DFT results

Task: estimate the mTASK result for CaCu2HfS4 [I222] (at 3 GPa).
Answer: calculated minimum direct energy gap 1.283 eV

Q: What does MACE-MPA-0 (machine-learned potential) give for SrTlO6I [P312]?
A: The cell volume per atom is 16.2 Å³ per atom.

Task: estimate the GFN1-xTB (tight binding) result for Ge3SiC2 [Imm2].
Answer: cell volume per atom 16.3 Å³ per atom

Q: What does PET-OMat-S (machine-learned potential) give for Mn5In [Cmmm] (remark: without LO-TO splitting)?
A: The highest optical phonon frequency at Γ is 254 cm-1.

Task: estimate the r2SCAN result for kyanite (Al2SiO5) (+2% biaxial strain in the (001) plane) (remark: doubtful: a label or description may not fit the structure that was computed).
Answer: d_min(Al–first shell) 1.806 Å, distance from Al to its farthest first-shell neighbor 2.016 Å and lattice strain perpendicular to the (001) planes -1.118 %

When Co0.75Mn0.25 (alloy, Fm-3m) is measured, the saturation moment per atom is 0.5 μB (magnetisation).
Q: What does optB88-vdW give for MnCo3 [R-3m]?
A: The net magnetic moment μ is 1.64 μB/atom.

Task: estimate the HSE06+D3 result for Hf2Sn3S6Se4 [P3m1].
Answer: a-axis length 3.693 Å, lattice constant c 30.92 Å, mass per unit volume 5.555 g/cm^3, average nearest-neighbor distance ⟨dNN⟩ 2.587 Å, d_min(Se–first shell) 2.662 Å and distance from Se to its farthest first-shell neighbor 2.664 Å

Q: What does PBEsol give for Ta2Ru7Co [P3m1]?
A: The net magnetic moment μ is 0.08 μB/atom.

Q: What does EV93 give for Sr4CaSnS6 [C2/m] (remark: doubtful)?
A: The reciprocal of the direction-averaged inverse hole effective mass is 2.704 mₑ.

Task: estimate the HSE06+D3(BJ) result for C4H6N4O3S2 [P-1] (-0.5% biaxial strain in the (100) plane) (remark: doubtful).
Answer: reciprocal of the direction-averaged inverse hole effective mass 6.806 mₑ

Task: estimate the HSE06 result for Sr2AsI [R-3m].
Answer: cell volume per atom 36.3 Å³ per atom

Task: estimate the PBEsol result for Y3Cu2In3 [P-62m].
Answer: electronic density of states near the Fermi level (within about 0.2 eV) 0.602 states/eV per atom

Task: estimate the SG4 result for Na6AsPS8 [Pm].
Answer: cell volume per atom 26.5 Å³ per atom

Q: What does PBEsol give for Sr2GeO2S2 [C2/m] (remark: without LO-TO splitting)?
A: The highest optical phonon frequency at Γ is 674 cm-1.

Q: What does WC give for SnGe8Si3 [P3m1] (remark: doubtful: it includes the strain energy of another functional's geometry)?
A: The formation energy is 0.06 eV/atom.

Task: estimate the DD-r²SCANH result for TlNbF8 [Amm2] (on the lattice of ScNbF8).
Answer: calculated band-gap energy 6.02 eV

Q: What does r2SCAN give for La4O3 [I4/mmm]?
A: The cell volume per atom is 19.8 Å³ per atom.

As measured, VPd3 (I4/mmm) has a volume of 14.34 Å³/atom (diffraction).
Q: What does PBEsol give for L12 VPd3 (spins parallel)?
A: The cell volume per atom is 14.1 Å³ per atom.

Q: What does GFN1-xTB (tight binding) give for Nb7Cu [I4/mmm] (+5.4% shear strain between [001] and [100])?
A: The energy relative to the unstrained structure is 7.904 meV atom⁻¹ and the τ_shear is 2.644 GPa.

Q: What does r2SCAN give for Mo8Sn [I4/mmm] (remark: doubtful: it includes the strain energy of another functional's geometry)?
A: The formation energy is 0.34 eV/atom.

Q: What does MACE-MPA-0 (machine-learned potential) give for In2Ga3P4As [Cm] (-1% uniaxial strain along [100])?
A: The cell volume per atom is 23.5 Å³ per atom.

Q: What does rMS-RPBEl give for In2Li2SrP2 [R-3m]?
A: The electronic density of states near the Fermi level (within about 0.2 eV) is 0.148 states/eV per atom.

Q: What does rVV10 give for C24H16F4I2N2 [P-1] (+2.4% uniaxial strain along [010]) (remark: doubtful)?
A: The me* is 5.76 mₑ.

Q: What does vdW-DF give for HfNb2WC3 [R3m] (at 1.5 GPa)?
A: The cell volume per atom is 12.8 Å³ per atom.